With LDA, we obtain for the palladium selenide PdSe2 in Pa-3, cubic a mean density of states in a window of roughly ±0.4 eV centred on E_F of 0.576 states/eV per atom, a Hill shear modulus of 28.99 GPa, an E_VRH of 79.79 GPa, an elastic constant C11 of 147.5 GPa, an elastic constant C12 of 87.14 GPa and an elastic constant C44 of 28.22 GPa.
Calculations on NiIBr in R3m, rhombohedral with rev-vdW-DF2 yield a ΔE_f of -0.49 eV atom⁻¹.
Experiment gives Ge3N4 (Fd-3m) a highest zone-centre phonon of 856 cm⁻¹ (powder, Raman spectroscopy). With GGA-PBEsol, we obtain for beta-Ge3N4 in P63/m, hexagonal (initial symmetry P63/m) (remark: without LO-TO splitting) a highest-frequency Γ mode without LO–TO splitting of 890 1/cm.
With GGA-PBEsol, we obtain for the lead tin titanium oxide Pb2SnTiO6 in P4mm, tetragonal a θ_D from elastic constants of 351.7 K.
Calculations on the lutetium aluminum sulfide LuAlS3 in C2/m, monoclinic with PBE0@PBE yield a calculated band-gap energy of 3.50 eV.
With GGA-PBE, we obtain for rock-salt TiC in Fm-3m (remark: without LO-TO splitting) a highest-frequency Γ mode without LO–TO splitting of 514 1/cm.
Calculations on Nb4TaCN4 in Amm2, orthorhombic (at 8 GPa) with r²SCAN yield a V/N of 10.7 Å³/atom.
With AM05, we obtain for the mercury zinc sulfide HgZnS2 in R3m, rhombohedral a wavenumber of the lowest-lying optical phonon at the Brillouin zone centre (negative if imaginary) of 34.83 1/cm.
As measured, MnNi3 (Pm-3m) has a saturation moment per atom of 1.015 μB (ordered, annealed 3 weeks at 470 C, extrapolated to infinite field and 0 K, specific magnetization). With PW91, we obtain for Cu3Au-type MnNi3 a net magnetic moment μ of 1.18 μB/atom.
With GGA-PBEsol, we obtain for the copper scandium gallium carbide CuScGaC2 in P-4m2, tetragonal a ΔE_f of 0.60 eV atom⁻¹.
Experiment gives ZnTe (F-43m) a shear modulus of 23.5 GPa and a Young's modulus of 61 GPa (literature aggregate value). With LDA, we obtain for wurtzite ZnTe in P63mc, hexagonal a Hill shear modulus of 21.77 GPa, an E_VRH of 57.60 GPa, an elastic constant C11 of 85.58 GPa, an elastic constant C12 of 42.85 GPa and an elastic constant C13 of 32.91 GPa.
Calculations on TiSn2S6 in P-3m1 (+2.4% biaxial strain in the (0001) plane, other dimensions held) with PBE+D3(BJ) (remark: doubtful) yield a hole eff. mass (directional harmonic avg.) of 0.957 m_e.
In experiments on KCoF3 (Pm-3m), the ordered moment is 3.33 μB (powder, for Co, neutron diffraction). With PW91, we obtain for perovskite KCoF3 in Pm-3m (remark: not the ground state) a largest single-site spin moment (m_max) of 2.525 Bohr magnetons.
With MACE-MPA-0 (machine-learned potential), we obtain for Mg5Cd2O7 in R-3m (remark: without LO-TO splitting) a highest-frequency Γ mode without LO–TO splitting of 561 1/cm.
With GGA-PBEsol, we obtain for MoCo9 in P-6m2 a net magnetic moment μ of 1.33 μB/atom.
With r²SCAN, we obtain for the hafnium tungsten titanium oxide HfWTi2O8 in Pm, monoclinic (-4.5% strain along [100], no Poisson relaxation) an avg. NN distance r_NN of 1.945 angstrom, a smallest first-neighbour distance of tungsten of 1.876 angstrom and a longest center-to-vertex distance in the W coordination polyhedron of 2.024 angstrom.
With GGA-PBE, we obtain for intermetallic RuMn in Pm-3m, cubic a V/N of 13.4 Å³/atom.
Calculations on a sheet of SnMoSe4 (+2.4% uniaxial strain in its plane, at right angles to a shortest lattice vector) with r²SCAN yield a work function of 5.60 eV.
Calculations on 1T-SnSSe (+3.6% strain along [11-20], no Poisson relaxation) with GW (G₀W₀@PBE) yield a calculated min. direct gap of 1.425 eV.
Calculations on MgTm2Fe2 in P4/mbm with GGA-PBE yield a V/N of 20.3 Å³/atom.
With LDA, we obtain for the copper zinc lead sulfide Cu2ZnPbS4 in I-42m, tetragonal a mean density of states in a window of roughly ±0.2 eV centred on E_F of 0.246 states/eV per atom and an energy difference ΔE with respect to the I-4 phase of 0.96 meV atom⁻¹.
Experiment gives Cd4HgS5 (phase not stated) a density of 5.492 g/cm³ (orthorhombic, calculated from X-ray cell). Calculations on the cadmium mercury sulfide Cd4HgS5 in I-4m2, tetragonal with GGA-PBE yield a lattice parameter a of 4.208 angstrom, a c-axis length of 29.68 angstrom, a density of 5.122 g/cm³, an avg. NN distance r_NN of 2.572 angstrom, a smallest first-neighbour distance of mercury of 2.594 angstrom and a longest center-to-vertex distance in the Hg coordination polyhedron of 2.594 angstrom.
With r²SCAN, we obtain for a sheet of Al2SeS (on the lattice of Ga2SeS) a wavenumber of the lowest-lying optical phonon at the Brillouin zone centre (negative if imaginary) of 77.23 1/cm.
When unstrained MnTe2 (Pa-3) is measured, the density is 6.15 g/cm³ (from lattice constant). With GGA-PBE, we obtain for the manganese telluride MnTe2 in Pa-3, cubic (+3% (110) biaxial strain) a density of 6.738 g/cm³, an avg. NN distance r_NN of 2.744 angstrom, a smallest first-neighbour distance of tellurium of 2.715 angstrom, a longest center-to-vertex distance in the Te coordination polyhedron of 2.810 angstrom and a strain perpendicular to the (110) plane of -2.053 %.
Calculations on Hf2Sn3O10 in R-3m with GGA-PBE yield a density of 8.637 g/cm³, an avg. NN distance r_NN of 2.199 angstrom, a lattice parameter a of 3.571 angstrom, a c-axis length of 45.59 angstrom and a ⟨d_NN⟩ (Sn site, 8-fold coordination) of 2.230 angstrom.
With GGA-PBEsol, we obtain for intermetallic BaSrAu10 in P6/mmm, hexagonal a ΔE_f of -0.43 eV atom⁻¹.
With PET-OMAD-S (machine-learned potential), we obtain for the zirconium hafnium titanium sulfide ZrHf2TiS8 in C222, orthorhombic (+3% [001] uniaxial strain) a V/N of 21.7 Å³/atom.
Calculations on MgGeO2 in P4/nmm, tetragonal with rev-vdW-DF2 yield a ΔE_f of -1.81 eV atom⁻¹.
Calculations on Nb4S3Se5 in P3m1, trigonal (+3% (0001) biaxial strain) with GGA-PBE (remark: doubtful: the average over energy may be far from the value at the Fermi level itself, and can even change the other way) yield a mean density of states in a window of roughly ±0.4 eV centred on E_F of 0.739 states/eV per atom.
Calculations on the tin platinum sulfide SnPtS4 in P2/m, monoclinic with LDA (remark: doubtful: it includes the strain energy of another functional's geometry) yield a ΔE_f of -0.54 eV atom⁻¹.
With SevenNet-0 (machine-learned potential), we obtain for intermetallic NiFe2 in Fm-3m, cubic a V/N of 13.3 Å³/atom.
Calculations on the zirconium hafnium titanium oxide Zr2HfTiO8 in Immm, orthorhombic (+1.6% (001) biaxial strain) with PET-MAD-S 1.6+D3(BJ) (machine-learned potential) yield a V/N of 12.4 Å³/atom.